DFT results

VCoSi in Pnma, #62 / r2SCAN / a-axis lattice constant 5.931 Å / lattice parameter b 3.516 Å / unit-cell edge length c 6.771 Å / volumetric mass density 6.489 g/cm3 / mean NN distance 2.316 Å / shortest Si–neighbor distance in the first coordination shell 2.225 Å; vs measured: a = 5.941 Å (powder, Guinier X-ray diffraction, on the paper's own axes)